Computed values

- SbVSe2Te2 (space group P2/m, no. 10): r²SCAN density of states N(E) averaged over approximately E_F ± 0.4 eV 0.399 states/eV per atom, largest local spin magnetic moment μ_spin 1.676 μ_B
- Sr2ZrPbO6 (space group P4/mmm, no. 123): SevenNet-0 (machine-learned potential) average volume per atom 15.2 A^3/atom
- BaPbHf2O6 (space group P4/mmm), +4.5% shear strain between [110] and [001]: LDA (remark: doubtful) harmonic mean of the directional hole effective masses 1.481 m0
- tetradymite-type Sb2SeTe2, (0001) biaxial strain, ε = +1%: PBE+D3(BJ) average volume per atom 29.9 A^3/atom; vs observed: unstrained Sb2SeTe2 (R-3m): volume = 30.32 Å³/atom (302 K, diffraction)
- Mg2CdZnO4 (space group Pm), -1% biaxial strain in the (001) plane: PBEsol (remark: without LO-TO splitting) top zone-centre optical mode 595 1/cm
- Sc (space group Im-3m): r²SCAN density of states N(E) averaged over approximately E_F ± 0.2 eV 2.261 states/eV per atom, Fermi velocity averaged over the Fermi surface 2.352 10⁵ m/s, shear modulus (VRH average) 14.79 GPa, modulus of elasticity (Hill average) 40.72 GPa, elastic constant C11 63.34 GPa, elastic constant C12 50.84 GPa; vs observed: Sc (P63/mmc): shear modulus = 28.8 GPa (296 K, low reliability), Young's modulus = 74.4 GPa (CRC handbook value)
- Y2TaNbO8 (space group C2), -2.4% uniaxial strain along [100]: PBE computed electronic band gap 3.59 eV
- HfZrS2Se2, sheet: HSE06@PBE computed electronic band gap 1.45 eV
- In3Ga2P2As3 (space group R3m, no. 160): SevenNet-0 (machine-learned potential) formation energy per atom -0.26 eV per atom
- Sn2BiNbO6, sheet: BLYP electron affinity χ 2.50 eV
- AuGaAl (space group F-43m), +4.5% biaxial strain in the (001) plane: SevenNet-0 (machine-learned potential) average volume per atom 19.6 A^3/atom
- TiPtNi2Si4 (space group Pm, no. 6), keeping the ZrPtNi2Si4 lattice: r²SCAN mean NN distance 2.364 angstrom, mean distance d_avg of the 16 nearest atoms from the Ti site 3.063 angstrom